First-principles data

Calculations on orthorhombic Ru₂P (Pnma) ((001) biaxial strain, ε = +1%) with GGA-PBEsol yield an average DOS within approximately ±0.4 eV of the Fermi level of 0.930 states/eV per atom, a total energy per atom referenced to zero strain of 3.083 meV per atom and a direction-averaged in-plane stress σ_ip (positive for tension) of 3.298 GPa. Calculations on trigonal ordered AgGaSe₁.₅Te₀.₅ (P3m1) (in the unit cell of In₂Ga₂Se₃Te) with LDA yield an average DOS within approximately ±0.2 eV of the Fermi level of 0.666 states/eV per atom. Calculations on HfTiO4 (I-4m2) (at 10 GPa) with PET-OMAD-S+D3(BJ) (machine-learned potential) yield a volume per atom of 11.8 Å³/atom. With MACE-MPA-0 (machine-learned potential), we obtain for tetragonal FeCoNi (I4mm) (at 12 gigapascals) a volume per atom of 10.6 Å³/atom. Calculations on Ga5AlN5P (Cm) (+1% uniaxial strain along [010]) with r²SCAN+rVV10 yield a volume per atom of 12.5 Å³/atom. With SevenNet-l3i5 (machine-learned potential), we obtain for cubic CsPbCl3 (Pm-3m) a volume per atom of 37.8 Å³/atom. When it is measured, the volume is 35.22 Å³/atom (diffraction). With r²SCAN+D3(BJ), we obtain for Pb2CdSeTe2 (P3m1) (at 3 GPa) a G_Hill of 24.89 GPa, an E_Hill of 66.34 GPa, an elastic constant C11 of 95.94 GPa, an elastic constant C12 of 47.71 GPa and an elastic constant C13 of 55.31 GPa. With PET-OMat-S (machine-learned potential), we obtain for rhombohedral InPd₂BiSb₂ (R3m) an E_form of -0.30 eV per atom. With GGA-PBEsol, we obtain for trigonal ordered Ga₀.₅Al₀.₅As (P3m1) ((0001) biaxial strain, ε = +0.75%) a hole effective mass (harmonic mean over directions) of 0.159 m_e, a total energy per atom referenced to zero strain of 1.262 meV per atom and a direction-averaged in-plane stress σ_ip (positive for tension) of 1.182 GPa. Calculations on orthorhombic WHfV₂O₈ (Cmmm) (in the unit cell of WTiV₂O₈) with LDA yield a max. atomic spin moment m_s of 1.010 Bohr magnetons. With AM05, we obtain for hexagonal Fe₇Sn₄ (P-6m2) (remark: doubtful: it includes the strain energy of another functional's geometry) an E_form of 0.20 eV per atom. With PET-OMat-S (machine-learned potential), we obtain for monoclinic ordered Sn₁.₅Si₀.₅C (Cm) (remark: without LO-TO splitting) a maximum zone-center phonon frequency (no LO-TO splitting) of 911 cm-1. With LDA, we obtain for hexagonal MnVN₂Br₂ (P-6m2) ((0001) biaxial strain, ε = +0.75%) a total magnetic moment per atom of 0.86 Bohr magnetons per atom. With GGA-PBEsol, we obtain for tetragonal SbBP₂ (P-4m2) a volumetric mass density of 4.574 g/cm^3, a mean nearest-neighbour distance of 2.186 Å, an a-axis lattice constant of 3.096 Å, a cell length c of 7.368 Å and a mean distance between the antimony site and the 4 closest atoms of 2.977 Å. Calculations on rhombohedral HgSnCO (R3m) with GGA-PBE (remark: without LO-TO splitting) yield a maximum zone-center phonon frequency (no LO-TO splitting) of 566 cm-1. Calculations on orthorhombic SnPbO₃ (Amm2) (-3.6% (001) biaxial strain, out-of-plane dimension fixed) with GGA-PBEsol yield a calculated VBM–CBM gap of 1.83 eV. Experimentally, unstrained SnPbO3 (Fd-3m) has a band gap of 2.8 eV (powder, UV-vis diffuse reflectance).